First-principles data

Task: estimate the PBE result for Cd4Al6O12S (space group I-43m).
Answer: volume per atom 15.5 Å^3/atom

Task: estimate the r²SCAN+D3(BJ) result for trigonal Te (space group P3₁21) (+0.75% [112̄0] uniaxial strain).
Answer: energy difference ΔE with respect to the unstrained lattice 0.077 meV atom⁻¹ and applied uniaxial stress (σ > 0 for tension) 0.133 GPa

Q: What does PET-MAD-S 1.6 (machine-learned potential) give for Cd₄Se₃Te (space group Pmm2)?
A: The ΔEf is -0.71 eV/atom.

Task: estimate the revPBE result for TiCu (space group P-6m2) (at 2.5 GPa).
Answer: volume per atom 14.6 Å^3/atom
When TiCu (P4/mmm) at ambient pressure is measured, the volume is 14.08 Å³/atom (diffraction).

Q: What does PET-OMat-S (machine-learned potential) give for In₂CuSn (space group P4/mmm) (remark: without LO-TO splitting)?
A: The highest optical phonon frequency at Γ is 109 cm-1.

Q: What does PBEsol give for an ultrathin sheet of NbTe₂?
A: The density of states within about 0.2 eV of the Fermi energy is 1.131 states/eV per atom.

Task: estimate the r²SCAN+rVV10 result for CaH₂ (space group Fm3̄m).
Answer: ΔEf -0.66 eV/atom
Experimentally, CaH2 (Pnma) has a formation enthalpy of -195 kJ/mol, or -0.674 eV/atom (single crystal, 298 K).

Q: What does PBE give for MgInAlO₄ (space group R3m) (at a pressure of 1.5 GPa)?
A: The lattice constant a is 3.306 Å, the lattice parameter c is 25.32 Å, the density is 4.784 g/cm3, the mean distance to the closest neighbouring atom is 1.954 Å, the minimum first-shell distance around Al is 1.866 Å and the maximum first-shell Al–neighbour separation r_max is 1.909 Å.

Q: What does HSE06 give for Pb₂ZrSnO₆ (space group P4mm) (fixed Pb₂ZrTiO₆ cell)?
A: The calculated bandgap energy is 3.54 eV.

Task: estimate the PBEsol result for MgZn₃O₄ (space group P3m1) ((0001)-plane biaxial strain: -0.8%).
Answer: electron effective mass 0.20 mₑ

Task: estimate the WC result for PtPdNi₂ (space group R3m).
Answer: magnetization M 0.48 Bohr magnetons per atom

Task: estimate the LDA result for B1 AlN.
Answer: ΔEf -1.68 eV/atom
Experiment gives AlN (P63mc) a formation enthalpy of -318 kJ/mol (298.15 K).

Task: estimate the SevenNet-l3i5 (machine-learned potential) result for CdZnO₂ (space group P3m1) (-3% [0001] uniaxial strain, lateral dimensions fixed) (remark: without LO-TO splitting).
Answer: highest optical phonon frequency at Γ 540 cm-1

Q: What does PBE give for In₃GaS₆ (space group R3) (+0.75% [112̄0] uniaxial strain)?
A: The lattice constant a is 6.546 Å, the lattice parameter c is 17.58 Å, the density is 4.606 g/cm3, the mean distance to the closest neighbouring atom is 2.525 Å, the minimum first-shell distance around Ga is 2.442 Å and the maximum first-shell Ga–neighbour separation r_max is 2.600 Å.

Task: estimate the r2SCAN result for CoSb (space group P6₃/mmc) (fixed CoAs cell).
Answer: mean distance to the closest neighbouring atom 2.388 Å and mean Sb-site bond distance (CN = 6) 2.388 Å

Task: estimate the GFN1-xTB (tight binding) result for ScTi₃N₄ (space group Pm3̄m) ((001)-plane biaxial strain: +1%).
Answer: volume per atom 9.4 Å^3/atom

Task: estimate the PBEsol+D3(BJ) result for AlBNP (space group P6̄m2) (at a pressure of 2 GPa).
Answer: volume per atom 13.5 Å^3/atom

Q: What does r²SCAN+D3(BJ) give for BiSeI (space group Pnma) (fixed BiSI cell) (remark: doubtful)?
A: The direction-averaged hole mass mh (harmonic mean) is 0.574 mₑ.

Q: What does r2SCAN give for AlCu (space group R3̄m)?
A: The density of states within about 0.2 eV of the Fermi energy is 0.294 states/eV per atom, the avg. Fermi velocity vF is 9.587 10⁵ m/s and the total energy with respect to the C2/m structure is 119.6 meV atom⁻¹.

Task: estimate the r²SCAN+rVV10 result for SnPtS₂Se₂ (space group Pm) (remark: doubtful: it includes the strain energy of another functional's geometry).
Answer: ΔEf -0.49 eV/atom

Q: What does GFN1-xTB (tight binding) give for GeSi₂ (space group P3̄m1) ((0001)-plane biaxial strain: +2%)?
A: The electron effective mass is 0.32 mₑ.

Q: What does PBE give for Hf₃V₃Al₆C₁₀ (space group P3̄m1) ((0001)-plane biaxial strain: -2.25%)?
A: The density of states within about 0.4 eV of the Fermi energy is 0.237 states/eV per atom.

Task: estimate the GLLB-SC result for Ga2AlN3 (space group P3m1) (+1% biaxial strain in the (0001) plane).
Answer: calculated minimum direct band gap 3.517 eV
Experiment gives Ga2AlN3 (alloy, P63mc) a band gap of 4.09 eV (film, photoluminescence peak).

Q: What does PET-MAD-S 1.6 (machine-learned potential) give for NaNbO3 (space group R3m) (remark: without LO-TO splitting)?
A: The highest optical phonon frequency at Γ is 615 cm-1.